At the r2SCAN meta-GGA level, ThCN [C2/m, no. 12] (+1% biaxial strain in the (100) plane) shows an average volume per atom of 17.2 A^3/atom.
At the PW91 level, ZrVC2 [P4/mmm, no. 123] shows a ΔHf of -0.52 eV/atom.
At the SevenNet-0 (machine-learned potential) level, delta-WN (-0.8% uniaxial strain along [1-100]) shows a frequency of the lowest Γ-point optical mode (negative values denote imaginary frequencies) of 302.2 cm^-1.
At the PBE+D3 level, hexagonal Na3Sb [P63/mmc] shows a hole effective mass (harmonic mean over directions) of 0.196 mₑ.
According to r²SCAN+D3(BJ)-ATM, zinc-blende BP [F-43m] has a mean high-frequency relative permittivity of 8.737, a long-wavelength refractive index n∞ averaged over polarisation directions of 2.956 and an optical birefringence (extraordinary minus ordinary) of 0.000. Experiment gives it an electronic permittivity of 7.8 (300 K) and a refractive index of 3.1 (at 589 nm).
At the PET-OMat-S (machine-learned potential) level, Yb [Fm-3m] shows an average volume per atom of 29.7 A^3/atom. Measurements on Yb (P63/mmc) find a volume of 41.63 Å³/atom (diffraction).
At the RPBE level, KTlAl2F8 [Cmmm] shows a ΔHf of -3.07 eV/atom.
According to GGA-PBEsol, HfZrB2 [P4/mmm, no. 123] has a ΔHf of -0.41 eV/atom.
According to DFT-LDA, ZnSiN2 [P3m1, no. 156] has a bulk elastic modulus of 195 GPa.
According to DFT-LDA, Zn4SnSeTe4 [P4mm, no. 99] has an average volume per atom of 25.2 A^3/atom.
According to rVV10, HgBiO2 [P4mm, no. 99] (at 8 GPa) has an average volume per atom of 16.2 A^3/atom.
At the GGA-PBE level, NiAs-type MoN [P63/mmc, no. 194] (+3% uniaxial strain along [11-20]) shows a near-Fermi-level density of states (DOS, window half-width ≈ 0.2 eV) of 0.476 states/eV per atom, a Fermi velocity averaged over the Fermi surface of 6.761 10⁵ m/s, a strain energy of 12.04 meV per atom and a longitudinal stress in uniaxial tension (+) or compression (−) of 12.62 GPa.
At the GGA-PBE level, Ba2PCl [R-3m, no. 166] (+3% biaxial strain in the (10-10) plane) shows a calculated band-gap energy of 1.14 eV.
At the LDA (VWN) level, 1T-HfSe2 [P-3m1] shows a calculated min. direct gap of 1.259 eV. As measured, it has a smallest direct gap of 2.02 eV (1T, reflectivity).
According to HSE06 hybrid DFT, Sr2ZrTiO6 [P4mm, no. 99] has a calculated band-gap energy of 3.38 eV.
At the SevenNet-0 (machine-learned potential) level, velikite (Cu2HgSnS4) shows a ΔHf of -0.30 eV/atom.
At the rev-vdW-DF2 level, GeSSe [P3m1] shows a Voigt–Reuss–Hill shear modulus of 13.64 GPa, a Young's modulus E in the Hill approximation of 36.32 GPa, an elastic stiffness constant C11 of 84.94 GPa, an elastic stiffness constant C12 of 50.19 GPa, an elastic stiffness constant C13 of 20.61 GPa and an elastic stiffness constant C33 of 31.19 GPa.
According to GFN1-xTB (tight binding), TiO2(B) (-2% uniaxial strain along [010]) has a calculated min. direct gap of 2.162 eV. When unstrained TiO2 (anatase, I41/amd) is measured, the smallest direct gap is 3.5 eV.
At the DFT-LDA level, GaAlAs2 [P3m1, no. 156] shows an average volume per atom of 22.3 A^3/atom.
At the GGA-PBEsol level, K2SiO3 [Cmc21, no. 36] shows an average volume per atom of 16.7 A^3/atom. In experiments on K2SiO3 (P21/c), the volume is 16.80 Å³/atom (diffraction).
At the PET-OMat-S (machine-learned potential) level, a 2D sheet of GeSe (+1% biaxial strain in its plane) shows a strain energy of 1.486 meV per atom and a mean in-plane 2D stress (positive = tensile) of 0.397 N/m.
According to GGA-PBE, InGaAlSb3 [P3m1, no. 156] (remark: doubtful) has a Voigt–Reuss–Hill shear modulus of 22.73 GPa, a Young's modulus E in the Hill approximation of 57.83 GPa, an elastic stiffness constant C11 of 73.96 GPa, an elastic stiffness constant C12 of 30.59 GPa, an elastic stiffness constant C13 of 21.52 GPa and an elastic stiffness constant C33 of 85.49 GPa.
At the PET-OMat-S (machine-learned potential) level, ilmenite-type MnSnO3 (-1.5% biaxial strain in the (0001) plane) shows a strain energy of 5.254 meV per atom and a mean in-plane stress (negative in compression) of -4.480 GPa.
At the GGA-PBE level, AgBiGe2P4 [I-4, no. 82] shows a near-Fermi-level density of states (DOS, window half-width ≈ 0.2 eV) of 0.146 states/eV per atom.